Calculated properties

MgLi2SnS4 in I-42m by HSE06 -> mass per unit volume 2.683 g/cm3, mean nearest-neighbor separation 2.416 Å, length of lattice vector a 5.568 Å, lattice parameter c 11.38 Å, average distance from Li to its 4 nearest neighbors 2.426 Å
SrCuGe3 in I4mm by PBEsol -> ρ_0λ along c 64.04 10⁻¹⁶ Ω m²
orthorhombic La₂AuGe in Amm2, in the La₂RhGe lattice by HSE06 -> calculated E_gap 0.0 eV
tetragonal TiNb₃ in P4/mmm by SG4 -> C13 132.2 GPa, C33 231.1 GPa, C44 28.44 GPa, Voigt-Reuss-Hill Poisson ratio ν_VRH 0.399, longitudinal sound velocity v_l (polycrystalline) 5.188 km/s, isotropic aggregate V_S 2.128 km/s
NaZr2BiTe2 in R-3m, at 3 GPa by r2SCAN -> density of states within about 0.2 eV of the Fermi energy 0.375 states/eV per atom
tetragonal Sr₂MnSnO₆ in I4/m by PBEsol -> net magnetic moment μ 0.3 μB/atom
tetragonal Hf₂Ti₂O in P4/mmm, in the Hf₂Zr₂O lattice by r2SCAN -> density of states within about 0.2 eV of the Fermi energy 0.715 states/eV per atom
SiSe2 in I-42d by r2SCAN -> C44 29.30 GPa, maximum phonon frequency at Γ (simulation cell) 448.5 1/cm, Voigt-Reuss-Hill Poisson ratio ν_VRH 0.215, longitudinal sound velocity v_l (polycrystalline) 3.506 km/s, isotropic aggregate V_S 2.111 km/s, Debye temperature from elastic constants 233.4 K
tetragonal Rb₂CdF₂Cl₂ in I4/mmm, 6 GPa by r2SCAN+D4 -> ε(0) 5
tetragonal CdHgSnGeAs₄ in I-4 by PET-MAD-S 1.6 (machine-learned potential) -> Hill-averaged shear modulus G_H 25.92 GPa, modulus of elasticity (Hill average) 67.77 GPa, maximum phonon frequency at Γ (simulation cell) 254.2 1/cm, mixing energy relative to Cd₂SnGeAs₄ and Hg₂SnGeAs₄ in the I-42m structure -0.623 meV/atom, Voigt-Reuss-Hill Poisson ratio ν_VRH 0.307, longitudinal sound velocity v_l (polycrystalline) 3.875 km/s
tetragonal Mg₂Sc₂Au₄B in I4/mmm by r2SCAN -> mean atomic volume 18 Å³ per atom
orthorhombic MgHgZnS₃ in Imm2 by PBEsol -> average electron effective mass 0.15 m_e
kesterite-type Cu₂MnGeS₄ by PBEsol -> isotropic aggregate V_S 2.579 km/s, Debye temperature from elastic constants 327.0 K
tetragonal WNi₃In₂ in P4/mmm by MS0 -> density of states within about 0.2 eV of the Fermi energy 0.660 states/eV per atom
tetragonal RbCsMgCl₄ in I4mm by vdW-DF2 -> calculated E_gap 4.4 eV
hexagonal Ba₂NiCuAs₂ in P-6m2 by PBEsol+DMFT -> largest paramagnetic-state d-shell local moment at long times 0.265 μ_B, instantaneous d-shell moment (maximum over sites) 0.969 μ_B, quasiparticle mass enhancement factor m*/m_b 1.624
tetragonal RhCuGa₂ in I-4m2 by HSE06 -> calculated E_gap 0.0 eV
trigonal ordered ZnS₀.₂₅Te₀.₇₅ in P3m1 by LDA -> heat of formation -0.5 eV atom⁻¹
tetragonal CdIn₂SiP₄ in I-42m by r2SCAN+rVV10 -> average electron effective mass 0.16 m_e
Ca2Zr2PbGeO10 in P1 by PBEsol -> Debye temperature from elastic constants 425.9 K
tetragonal Mn₂FeGa in P4/mmm by HSE06 (remark: doubtful: it relaxed to a cell whose proportions differ from the given one's by over 8%) -> isotropic aggregate V_S 3.104 km/s, Debye temperature from elastic constants 413.1 K
NbCuNi6 in Cmmm, -1% biaxial strain in the (001) plane by PET-OMAD-S (machine-learned potential) -> mean atomic volume 11 Å³ per atom
orthorhombic ordered Ge₀.₇₅Si₀.₂₅ in Pmma, (010) in-plane biaxial strain of +1.5% by PET-MAD-S 1.6 (machine-learned potential) (remark: without LO-TO splitting) -> maximum zone-center phonon frequency (no LO-TO splitting) 384 1/cm
Ru3AlNi2 in P3m1 by PBEsol -> density of states within about 0.2 eV of the Fermi energy 0.827 states/eV per atom, Hill-averaged shear modulus G_H 125.9 GPa, modulus of elasticity (Hill average) 323.7 GPa, C11 437.0 GPa, C12 161.1 GPa, C13 154.7 GPa
TiRhP in P-62m by PBEsol -> softest optical mode frequency at q = 0 (negative if unstable) 104.0 1/cm
rhombohedral Ba₃V₂O₈ in R-3m by HSE06 -> calculated lowest direct bandgap 5.649 eV; vs experiment: band gap = 3.8 eV (powder, diffuse reflectance)
cubic H in Pa-3, 2 GPa by r2SCAN+D3(BJ) -> calculated lowest direct bandgap 10.34 eV; vs experiment: H2 (solid, P63/mmc) at ambient pressure: band gap = 15.0 eV (solid molecular hydrogen)
tetragonal BaGa₂Se₄ in I4/m by MACE-MPA-0 (machine-learned potential) -> bulk modulus K 20 GPa
orthorhombic Ti₄C₃Si in Pmm2 by r2SCAN -> mass per unit volume 4.285 g/cm3, mean nearest-neighbor separation 2.104 Å, length of lattice vector a 3.009 Å, lattice parameter b 6.162 Å, lattice parameter c 5.343 Å, mean bond length between the Ti site and its 6 nearest neighbours 2.318 Å; vs experiment: Ti4C3Si (P63/mmc): density = 4.59 g/cm³ (theoretical density from lattice parameters)
cubic LiScPtSn in F-43m by PBEsol -> orientationally averaged effective hole mass (harmonic average) 0.352 m_e, Hill-averaged shear modulus G_H 64.17 GPa, modulus of elasticity (Hill average) 162.8 GPa, C11 164.9 GPa, C12 93.72 GPa
rhombohedral Bi₂Se₃ in R-3c by r2SCAN -> calculated E_gap 0.9 eV; vs experiment: Bi2Se3 (quintuple-layer structure, R-3m): band gap = 0.3 eV (ARPES)
Ta2WZrSe8 in P3m1 by rVV10 -> C33 51.74 GPa, C44 6.53 GPa, Voigt-Reuss-Hill Poisson ratio ν_VRH 0.304